Calculated properties

Crystal; Symmetry; System; Theory; Remark; Result; observed
Sn3Se3S2Te; P1; -; rVV10; -; "shear modulus (Hill average) 15.46 GPa; Young's modulus (Hill average) 40.24 GPa; Poisson's ratio (Hill average) 0.301"; -
YNi2Zn; P63/mmc; -; HSE; doubtful: it includes the strain energy of another functional's geometry; formation energy -0.4 eV/atom; -
Cd5ZnS4Se2; Cm; -; r²SCAN; -; hole mass (harmonic mean over directions) 0.383 m_e; -
AgIr7; P4/mmm; -; HSE12s+SOC; -; calculated band gap 0.0 eV; -
Cs2CaGeCl6; Fm-3m; -; HSE; -; "density 3.133 g/cm³; mean distance to the nearest neighbour 2.900 Å; lattice constant a 10.78 Å; mean distance from the Ca site to its 6 nearest neighbours 2.726 Å"; -
KLaIn2I5Cl; P1; -; GGA-PBEsol; -; "lowest optical phonon at the zone centre (negative if imaginary) 25.28 cm⁻¹; mean electronic relative permittivity 4.404; long-wavelength refractive index (mean over directions) 2.099"; -
BaCrF6; R-3m; -; CHGNet 0.3.0 (machine-learned potential); -; volume 15 Å³/atom; volume 13.83 Å³/atom (diffraction)
MgBiO3; R-3; +2% equibiaxial strain in (10-10); GGA-PBEsol; -; lowest optical phonon at the zone centre (negative if imaginary) 95.68 cm⁻¹; -
bct silicon; I4/mmm; uniaxially strained by +1.5% along [001]; r²SCAN; -; volume 21 Å³/atom; unstrained Si (Fd-3m): volume 20.02 Å³/atom (298 K, diffraction)
Sr3SeTe2; P-3m1; -; HSE; -; calculated smallest direct gap 3.157 eV; -
Rh2CuGa; Fm-3m; cell parameters taken from Rh2CuSn; TM; -; "density of states within about 0.2 eV of the Fermi level 1.090 states/eV per atom; mean Fermi velocity 3.259 10⁵ m/s"; -
In3P2As; P-3m1; uniaxially strained by +1% along [0001]; GGA-PBEsol; -; phonon-limited resistivity at 300 K 31 μΩ cm; -
Cu2SnCl6; R3; +1.5% equibiaxial strain in (0001); TASK; -; calculated smallest direct gap 1.193 eV; -
NbPt3S8; P-3m1; cell parameters taken from NbSn3S8; rVV10; -; calculated band gap 0.0 eV; -
TiNb2AlC2; P63/mmc; -; LDA; -; density of states within about 0.4 eV of the Fermi level 0.312 states/eV per atom; -
Zr3ScAu4; I4mm; -; MACE-MPA-0 (machine-learned potential); doubtful: the cell and its end members may not have kept one structure; energy of mixing from ZrAu and ScAu in the P4/nmm structure 16.22 meV/atom; -
InGaPSb; Pmm2; -; HSE; -; "lattice constant a 4.227 Å; lattice constant b 4.251 Å; lattice constant c 12.07 Å; density 5.165 g/cm³; mean distance to the nearest neighbour 2.568 Å; shortest distance from Sb to its first shell of neighbours 2.627 Å"; -
TiPt3S6Te2; P3m1; -; BEEF-vdW; -; volume 22 Å³/atom; -
InGa2P3; Cmc21; -; r²SCAN; without LO-TO splitting; highest zone-center phonon frequency 384 cm-1; -
RbLiCl2; P4/nmm; -; r²SCAN; -; volume 26 Å³/atom; -
SrSe2; C2/c; -; GGA-PBEsol; -; volume 28 Å³/atom; -
W4Rh; I4/mmm; -; HSE; -; density of states within about 0.2 eV of the Fermi level 1.118 states/eV per atom; -
anti-ReO3-type sodium nitride; -; -; r²SCAN; -; lowest optical phonon at the zone centre (negative if imaginary) 101.0 cm⁻¹; -
BaCrNiAs2; I-4m2; +2.4% equibiaxial strain in (100); r²SCAN+rVV10; doubtful; net magnetic moment 0.4 μB/atom; -
GeSi5C6; P3m1; -; ωB97X; -; calculated smallest direct gap 9.243 eV; -
AgTl2AlF6; Fm-3m; -; SevenNet-l3i5 (machine-learned potential); -; formation energy -2.4 eV/atom; -
Al4N3As; Cm; -; SOGGA11; -; volume 13 Å³/atom; -
Sc2Br4ICl; Cm; -; HSE06+D3; -; lowest optical phonon at the zone centre (negative if imaginary) 49.10 cm⁻¹; -
CaCo2SiGa; I4mm; -; r²SCAN; -; volume 16 Å³/atom; -
K2BiIO6; Fm-3m; -; LDA; doubtful; hole mass (harmonic mean over directions) 0.651 m_e; -
Cu3Au-type MnPd3; -; -; HSE; -; calculated band gap 0.0 eV; -
Mg4ZrAg; P4/mmm; -; MACE-MPA-0 (machine-learned potential); -; bulk modulus 52 GPa; -